ordered ZnSe0.5Te0.5 (No. 115), at 2 GPa | DFT (LDA) | mean atomic volume: 24 Å^3/atom
chalcopyrite Ga0.5Al0.5As (No. 122) | DFT-PBEsol | a-axis lattice constant: 5.671 angstrom | c lattice constant: 11.35 angstrom | D_calc: 4.488 g cm⁻³ | mean nearest-neighbour distance: 2.455 angstrom
zinc-blende AlP (F-43m), +3% biaxial strain in the (001) plane | DFT-PBEsol | mean atomic volume: 21 Å^3/atom
fluorite-type PtGa2 (No. 225), -2% biaxial strain in the (110) plane | DFT-PBE (remark: doubtful) | E(ε) − E(0): 8.237 meV/atom
AgCd (No. 221) | DFT (r2SCAN) | mean atomic volume: 19 Å^3/atom [measured: volume 18.46 Å³/atom (diffraction)]
hexagonal niobium diboride, -0.5% uniaxial strain along [0001] | DFT-PBEsol | resistivity ρ at 300 K: 8 μΩ·cm [measured: unstrained NbB2 (P6/mmm): resistivity 12 μΩ cm (295 K, handbook value)]
RuNbN2 (No. 164), on the lattice of TaNbN2 | DFT-PBE | density of states N(E) averaged over approximately EF ± 0.2 eV: 0.792 states/eV per atom
HfZr2N3 (I4/mmm) | PET-OMAD-S (machine-learned potential) | bulk modulus K: 254 GPa
zinc-blende cadmium telluride (No. 216), +1% biaxial strain in the (001) plane, other dimensions held | DFT-PBE | calculated minimum direct energy gap: 0.537 eV [measured: unstrained CdTe (F-43m): band gap 1.5 eV (bulk)]
hcp Y (P63/mmc) | DFT-PBEsol | bulk modulus K: 42 GPa [measured: bulk modulus 40 GPa (hcp, equation of state fit)]
wulfenite (PbMoO4) (I41/a) | DFT (r2SCAN) | hole eff. mass (directional harmonic avg.): 1.297 m_e
rock-salt PbSe (Fm-3m) | GW (G0W0 from LDA) | calculated energy band gap: 0.3 eV [measured: band gap 0.27 eV (approximate)]